Calculated properties

Compound & Space group & Case & Functional & Remark & Result & lab value \\
\hline
indium niobium oxide InNbO4 & Cmcm & - & PET-OMAD-S (machine-learned potential) & without LO-TO splitting & maximum zone-center phonon frequency (no LO-TO splitting) 884 cm^-1 & InNbO4 (P2/c): highest zone-centre phonon 817 cm⁻¹ (powder, Raman spectroscopy) \\
ordered In0.25Al0.75P0.75Sb0.25 & Amm2 & - & SOGGA & - & heat of formation -0.2 eV/atom & - \\
3R-MoTe2 & - & -1.5% isotropic strain within the (0001) plane & r2SCAN+rVV10 & - & strain perpendicular to the (0001) plane 1.099 % & - \\
rubidium chromium sulfide RbCrS2 & R3m & - & PBEsol0 & without LO-TO splitting & maximum zone-center phonon frequency (no LO-TO splitting) 356 cm^-1 & - \\